hexagonal SrHCl (P6₃/mmc, no. 194) by DFT (PBE) -> volume 20.8 A^3/atom; vs experiment: SrHCl (P4/nmm): volume = 19.55 Å³/atom (diffraction)
monoclinic SeS₂ (C2, no. 5), ordered C2 structure with 33% unlike-atom pairs by DFT-LDA -> formation energy -0.05 eV per atom
monoclinic In₄Al₂As₅Sb (Cm, no. 8), (100)-plane biaxial strain: -2% by DFT (PBEsol) -> volume 26.5 A^3/atom
cubic SrTiO₃ (Pm3̄m, no. 221), -1% uniaxial deformation along [110] by DFT (PBEsol) -> lowest zone-centre optic mode frequency (negative when imaginary) -95.15 cm⁻¹
tetragonal SrPbRu₂O₆ (I4̄2m, no. 121) by DFT (PBE) -> formation energy -1.39 eV per atom
monoclinic GeSi₃O₈ (C2, no. 5), -2.4% uniaxial deformation along [010] by HSE06@PBE -> calculated VBM–CBM gap 6.76 eV
monoclinic TaNbN₂ (Cm, no. 8), (010)-plane biaxial strain: -2% by r2SCAN meta-GGA -> volume 12.8 A^3/atom
orthorhombic Li₇Pb₂ (Cmmm, no. 65), +1.5% uniaxial deformation along [100] by r2SCAN meta-GGA -> D(E) averaged from about 0.4 eV below to about 0.4 eV above E_F 0.181 states/eV per atom
trigonal Ag₂PdSn (P3m1, no. 156), P = 8 GPa by r2SCAN meta-GGA -> cell length a 3.001 Å, unit cell dimension c 26.75 Å, volumetric mass density 10.52 g/cm³, mean distance to the closest neighbouring atom 2.765 Å, average distance from the Pd site to its first coordination shell 2.848 Å
tetragonal SrSnO₃ (P4/mbm, no. 127) by rigid-ion Morse (force field) -> volume 13.4 A^3/atom; vs experiment: SrSnO3 (Pnma): volume = 13.13 Å³/atom (diffraction)
orthorhombic CrW₂CN₂ (Amm2, no. 38), -1% uniaxial deformation along [100] by PET-OMat-S (machine-learned potential) -> volume 9.7 A^3/atom
alpha-BeCl₂, biaxially strained by +2% in the (100) plane, cell otherwise fixed by r2SCAN+D3(BJ) -> mean distance to the closest neighbouring atom 2.034 Å, minimum first-shell distance around Be 2.034 Å, maximum distance from Be to its first-shell neighbors 2.034 Å